Calculated properties

InTiNbO6 (space group P-31c) was studied in HSE, where its calculated smallest direct band-gap energy E_g,dir equals 4.28 eV and its calculated band gap including spin-orbit coupling equals 4.04 eV.
NaBiCoF6 (space group P-31c) was studied in HSE, where its calculated smallest direct band-gap energy E_g,dir equals 4.99 eV and its calculated band gap including spin-orbit coupling equals 4.44 eV.
Within HSE, Rb2OsBr2Cl4 (space group Fmmm, no. 69) is found to have a calculated smallest direct band-gap energy E_g,dir of 1.50 eV.
Within HSE, K2LiPS4 (space group Fddd, no. 70) is found to have a calculated smallest direct band-gap energy E_g,dir of 3.68 eV and a calculated band gap including spin-orbit coupling of 3.61 eV.
TlAgNpCl6 (space group P-31c, no. 163) was studied in HSE, where its calculated smallest direct band-gap energy E_g,dir equals 2.58 eV.
Within HSE, lithium indium diselenide (space group R-3m, no. 166) is found to have a calculated smallest direct band-gap energy E_g,dir of 1.87 eV and a calculated band gap including spin-orbit coupling of 1.58 eV. In experiments on LiInSe2 (Pna21), the band gap is 2.86 eV. In experiments on LiInSe2 (orthorhombic, Pna21), the band gap is 2.86 eV (direct).
BaEuAl4O8 (space group Imm2, no. 44) was studied in r²SCAN, where its calculated smallest direct band-gap energy E_g,dir equals 0.31 eV.
C11H11FN2OS (space group P-1, no. 2) was studied in r²SCAN+rVV10, where its calculated smallest direct band-gap energy E_g,dir equals 3.27 eV.
Within HSE, ZnHSe (space group C2/m) is found to have a calculated smallest direct band-gap energy E_g,dir of 3.03 eV, a calculated band gap including spin-orbit coupling of 2.89 eV and a calculated SOC-corrected minimum direct gap of 2.89 eV.
Ba2Pb(OH)6 (space group R-3, no. 148) was studied in HSE, where its calculated smallest direct band-gap energy E_g,dir equals 4.50 eV, its calculated band gap including spin-orbit coupling equals 3.72 eV and its calculated SOC-corrected minimum direct gap equals 4.23 eV.
Within HSE, V2O5 (space group C2/m) is found to have a calculated smallest direct band-gap energy E_g,dir of 3.40 eV and a calculated band gap including spin-orbit coupling of 3.28 eV. In the lab, V2O5 (Pmmn) shows a smallest direct gap of 2.3 eV (powder, diffuse reflectance) and an optical gap of 2.31 eV (powder, diffuse reflectance).
SrPt4P6 (space group C2/c, no. 15) was studied in HSE, where its calculated smallest direct band-gap energy E_g,dir equals 0.96 eV, its calculated band gap including spin-orbit coupling equals 0.84 eV and its calculated SOC-corrected minimum direct gap equals 0.99 eV.
CrPaSiO6 (space group P-31c, no. 163) was studied in HSE, where its calculated smallest direct band-gap energy E_g,dir equals 4.03 eV and its calculated band gap including spin-orbit coupling equals 3.85 eV.
Ba2BiAlO6 (space group R-3m, no. 166) was studied in HSE, where its calculated smallest direct band-gap energy E_g,dir equals 2.35 eV, its calculated band gap including spin-orbit coupling equals 2.39 eV and its calculated SOC-corrected minimum direct gap equals 2.39 eV.
C13H10O3 (space group P-1, no. 2) was studied in HSE, where its calculated smallest direct band-gap energy E_g,dir equals 3.73 eV and its calculated band gap including spin-orbit coupling equals 3.73 eV.
Mn3Nb6O11 (space group P-3m1) was studied in HSE, where its calculated smallest direct band-gap energy E_g,dir equals 1.68 eV.
Within HSE, CaRuO4 (space group I41/amd) is found to have a calculated smallest direct band-gap energy E_g,dir of 2.53 eV.
Within HSE, KBiCuBr6 (space group C2) is found to have a calculated smallest direct band-gap energy E_g,dir of 1.98 eV.
K3Ce2AcS6 (space group C2/m, no. 12) was studied in HSE, where its calculated smallest direct band-gap energy E_g,dir equals 3.17 eV.
Co2IrO6 (space group P4_2/mnm, no. 136) was studied in HSE, where its calculated smallest direct band-gap energy E_g,dir equals 1.27 eV.
CaVP4O12 (space group C2/c, no. 15) was studied in HSE, where its calculated smallest direct band-gap energy E_g,dir equals 3.95 eV.
Sr3LaP3 (space group P213) was studied in HSE, where its calculated smallest direct band-gap energy E_g,dir equals 1.83 eV and its calculated band gap including spin-orbit coupling equals 1.81 eV.
CsLi2BaCl5 (space group P4/mmm, no. 123) was studied in HSE, where its calculated smallest direct band-gap energy E_g,dir equals 6.40 eV and its calculated band gap including spin-orbit coupling equals 6.35 eV.
Within HSE, Tl2Ca2US6 (space group C2/m, no. 12) is found to have a calculated smallest direct band-gap energy E_g,dir of 2.27 eV, a calculated band gap including spin-orbit coupling of 2.01 eV and a calculated SOC-corrected minimum direct gap of 2.03 eV.